First-principles data

hexagonal GeSb2Te4 (R-3m); PET-MAD-S 1.6 (machine-learned potential); volume: 29.9 Å³/atom
fluorite-type ScH2 (Fm-3m), +1% biaxial strain in the (001) plane; DFT (r2SCAN); volume: 9.2 Å³/atom; vs experiment: unstrained ScH2 (Fm-3m): volume 9.12 Å³/atom (diffraction)
rhombohedral NaKNb2O6 (R3); AM05 (remark: doubtful); volume: 12.7 Å³/atom
β-trisilicon tetranitride; CHGNet 0.3.0+D3(BJ) (machine-learned potential); volume: 10.4 Å³/atom; vs experiment: volume 10.42 Å³/atom (diffraction)
orthorhombic MnNi2Ge2 (Cmcm); DFT (PBE) (remark: doubtful); volume: 13.8 Å³/atom
rhombohedral Bi2FeGaO6 (R3); MACE-MPA-0 (machine-learned potential); volume: 12.9 Å³/atom
CuAl2-type CrSb2 (I4/mcm), no spin; DFT (PBEsol); volume: 18.7 Å³/atom; vs experiment: CrSb2 (Pnnm): volume 22.59 Å³/atom (diffraction)
Mg6S4TeSe (P3); PET-OMat-S (machine-learned potential); volume: 25.3 Å³/atom
trigonal Ta2NbN3 (P3), [11-20] axis strained uniaxially by -0.8%; DFT (PBEsol); volume: 11.2 Å³/atom
cubic Cd4SnSiO8 (F-43m); PBE+D3(BJ); volume: 13.0 Å³/atom
orthorhombic KLuHf2O6 (Amm2), at 15 GPa; DFT (PBEsol); volume: 12.5 Å³/atom
natroxalate (NaCO2); DFT (PBEsol); volume: 11.9 Å³/atom; vs experiment: volume 11.92 Å³/atom (295 K, diffraction)
YScIn2N4 (Cm), -2% biaxial strain in the (100) plane; DFT (PBE); volume: 12.7 Å³/atom
cubic Ti3Ag (Pm-3n); rVV10; volume: 17.1 Å³/atom; vs experiment: Ti3Ag (P4/mmm): volume 17.31 Å³/atom (diffraction)
stannite Cu2HgSnSe4; MACE-MPA-0 (machine-learned potential); volume: 25.5 Å³/atom; vs experiment: volume 24.25 Å³/atom (diffraction)
orthorhombic TiW2ZrSi4 (Pmm2); SevenNet-l3i5 (machine-learned potential); volume: 15.9 Å³/atom
Sr6N2BiAs (Fm-3m); DFT (PBE); volume: 28.0 Å³/atom
MgSO (R3m), +0.8% biaxial strain in the (0001) plane; DFT (PBEsol); volume: 14.6 Å³/atom
monoclinic InGa3N2As2 (Pm), [010] axis strained uniaxially by +1%; DFT (r2SCAN); volume: 18.0 Å³/atom
Y2BiAlO6 (Fm-3m), at 20 GPa; MACE-MPA-0 (machine-learned potential); volume: 12.1 Å³/atom
cubic elemental antimony (Pm-3m); MS2; volume: 28.4 Å³/atom; vs experiment: volume 31.55 Å³/atom (diffraction)
cubic ordered SnSe0.75S0.25 (Pm-3m), +2.4% equibiaxial strain in (111); SevenNet-0 (machine-learned potential); volume: 27.5 Å³/atom
PtGe (F-43m); PET-OMAD-S (machine-learned potential); volume: 21.3 Å³/atom; vs experiment: PtGe (Pnma): volume 16.14 Å³/atom (diffraction)
double perovskite Ca2TiSiO6; rigid-ion Morse (force field); volume: 10.5 Å³/atom; vs experiment: volume 10.17 Å³/atom (diffraction)
Cs2NaInF6 double perovskite; PET-MAD-S 1.6 (machine-learned potential); volume: 17.5 Å³/atom; vs experiment: volume 17.65 Å³/atom (diffraction)
Pb2ScNbO6 (P4/mmm); DFT (PBE); volume: 13.8 Å³/atom
tetragonal Fe2CoNi (P4/mmm); PET-OMat-S (machine-learned potential) (remark: doubtful: it relaxed to a cell whose proportions differ from the given one's by over 8%); volume: 11.4 Å³/atom
tetragonal magnesium metatitanate (P4mm); MACE-MPA-0 (machine-learned potential); volume: 13.1 Å³/atom; vs experiment: MgTiO3 (R-3): volume 10.26 Å³/atom (diffraction)
hexagonal niobium mononitride (P63mc); DFT (r2SCAN); volume: 13.0 Å³/atom; vs experiment: NbN (Fm-3m): volume 10.57 Å³/atom (diffraction)
orthorhombic TaWN2 (Imm2), +1.5% equibiaxial strain in (001); DFT (PBE); volume: 10.9 Å³/atom
rhombohedral Pb2Si3CGe4 (R3m); DFT (PBEsol); volume: 22.4 Å³/atom
orthorhombic gallium orthovanadate (Cmmm); DFT (r2SCAN); volume: 9.8 Å³/atom